Calculated properties

Compound  Space group  System  Method  Remark  Highest Γ-point phonon frequency [cm⁻¹]  lab value
bismuth sulphide  -  isolated sheet  r2SCAN  without LO-TO splitting  295  -
GaAl3N4  P-43m  -  PBE  without LO-TO splitting  692  -
wurtzite mercury(II) telluride  P6_3mc  +2.4% biaxial strain parallel to (11-20)  SevenNet-l3i5 (machine-learned potential)  without LO-TO splitting  122  HgTe (zinc blende, F-43m): highest zone-centre phonon = 116 cm⁻¹ (film, 1.5 K, resonant Raman scattering)
Si2C3  I-4m2  -2.4% uniaxial strain along [001]  PBEsol  without LO-TO splitting  1021  -